Computed values

r2SCAN+D3(BJ)-ATM predicts that hafnium dioxide (HfO2) [Pmn2_1, orthorhombic] has a volume of 11.1 Å³ per atom. When HfO2 (P21/c) is measured, the volume is 11.53 Å³/atom (diffraction). DSH predicts that Hf2SnGeO8 [Cmmm] has a calculated band gap of 4.80 eV. SevenNet-l3i5 (machine-learned potential) predicts that iridium platinum germanide (IrPtGe) [P-62m, hexagonal] has a shear modulus (Hill average) of 32.46 GPa, a Young's modulus (Hill average) of 92.68 GPa, an elastic constant C11 of 275.1 GPa, an elastic constant C12 of 203.6 GPa, an elastic constant C13 of 192.8 GPa and an elastic constant C33 of 221.2 GPa. r2SCAN-L predicts that intermetallic Sc2Pb [P6_3/mmc, hexagonal] (at the lattice parameters of Sc2Sn) has a density of states within about 0.2 eV of the Fermi level of 1.598 states/eV per atom.